Computed values

With WC, we obtain for Pb₂CdTe₃ [Immm, No. 71] (remark: doubtful: it includes the strain energy of another functional's geometry) an E_f of -0.31 eV per atom.

With MS-PBEl, we obtain for NbTi2Te2Se4 [C2/m] (remark: doubtful: it includes the strain energy of another functional's geometry) an E_f of -0.87 eV per atom.

Calculations on WPdAu3 [Cm] with PBEsol yield an E_f of 0.19 eV per atom.

With r2SCAN, we obtain for YSc₄Ir₅ [P4/mmm, No. 123] an E_f of -1.06 eV per atom.

Calculations on BiBO3 [P21/c] with r2SCAN yield an E_f of -1.98 eV per atom.

Calculations on Al₂ZrO₅ [Cmcm, No. 63] with PBEsol yield an E_f of -3.16 eV per atom.

Calculations on Fe4Pd2Pt3 [Fmm2] with PBEsol yield an E_f of -0.09 eV per atom.

Calculations on TaMoN₂ [P6̄m2, No. 187] with HSE06 (remark: doubtful: it includes the strain energy of another functional's geometry) yield an E_f of -0.67 eV per atom.

Calculations on Ir₃Rh₅Sn₄ [Pm, No. 6] with PBEsol yield an E_f of -0.22 eV per atom.

With PBEsol, we obtain for TiHf2NbO8 [Cmmm] an E_f of -3.14 eV per atom.

Calculations on Mg₃Pb₄S₃Se₄ [R3m, No. 160] with AM05 yield an E_f of -0.80 eV per atom.

With vdW-DF3-opt1, we obtain for GeSb4Se4 [P-3m1] an E_f of -0.20 eV per atom.

Calculations on Zr₂VAuN [P4/mmm, No. 123] with SevenNet-l3i5 (machine-learned potential) yield an E_f of -0.84 eV per atom.

Calculations on Ge₅Se₆ [C2/m, No. 12] with PBEsol yield an E_f of -0.23 eV per atom.

With r2SCAN+SOC, we obtain for Hf4SnC2Se [P-6m2] (remark: doubtful: it includes the strain energy of another functional's geometry) an E_f of -1.09 eV per atom.

With MACE-MPA-0 (machine-learned potential), we obtain for CdSnCl₆ [R3̄, No. 148] an E_f of -1.05 eV per atom.

Calculations on Sb₄O₂S₂TeSe [Cm, No. 8] with MS-B86bl (remark: doubtful: it includes the strain energy of another functional's geometry) yield an E_f of -0.46 eV per atom.

With rSCAN, we obtain for Al₄P₂BiAs [I4̄, No. 82] an E_f of -0.49 eV per atom.

With r2SCAN+SOC, we obtain for HfNbSn₂S₈ [Pm, No. 6] (remark: doubtful: it includes the strain energy of another functional's geometry) an E_f of -0.96 eV per atom.

Calculations on Ta₃Ni₂ [I4/mmm, No. 139] with OFR2 (remark: doubtful: it includes the strain energy of another functional's geometry) yield an E_f of -0.17 eV per atom.

Calculations on InGaAl₂NP₃ [Cm, No. 8] with SOGGA11 (remark: doubtful: it includes the strain energy of another functional's geometry) yield an E_f of -0.33 eV per atom.

With r2SCAN, we obtain for HfNbSn [I4/mmm, No. 139] an E_f of -0.35 eV per atom.

With r2SCAN, we obtain for LuScTa₂O₈ [P2, No. 3] an E_f of -3.52 eV per atom.

With r2SCAN+SOC, we obtain for Cu₃Sn [Pm3̄m, No. 221] (remark: doubtful: it includes the strain energy of another functional's geometry) an E_f of 0.07 eV per atom. Experiment gives Cu3Sn (ε) a formation enthalpy of -31 kJ/mol, or -0.081 eV/atom (298 K).

With PET-MAD-S 1.6 (machine-learned potential), we obtain for Ta₃MoAs₃P [Cm, No. 8] an E_f of -0.62 eV per atom.

Calculations on Mn₆Sn₂CN [C2/m, No. 12] with SevenNet-l3i5 (machine-learned potential) yield an E_f of -0.11 eV per atom.

Calculations on VCl3 [R-3] with vdW-DF2 (remark: doubtful: it includes the strain energy of another functional's geometry) yield an E_f of -1.63 eV per atom. Experimentally, it has a formation enthalpy of -580.7 kJ/mol, or -1.505 eV/atom (298 K).

Calculations on Zr₅Se₇O [R3m, No. 160] with BLYP (remark: doubtful: it includes the strain energy of another functional's geometry) yield an E_f of -1.64 eV per atom.

Calculations on Pd2AuZn [Fm-3m] with PBEsol yield an E_f of -0.33 eV per atom.

Calculations on Mg₈Au₃Sn₂ [Cmmm, No. 65] with mBEEF (remark: doubtful: it includes the strain energy of another functional's geometry) yield an E_f of -0.41 eV per atom.

Calculations on IrGe [Pnma] with r2SCAN yield an E_f of -0.33 eV per atom. Measurements on IrGe (Pnma) find a formation enthalpy of -66.21 kJ/mol, or -0.3431 eV/atom (direct synthesis calorimetry).

Calculations on PbSnO₃ [I4/mcm, No. 140] with MACE-MPA-0 (machine-learned potential) yield an E_f of -1.53 eV per atom.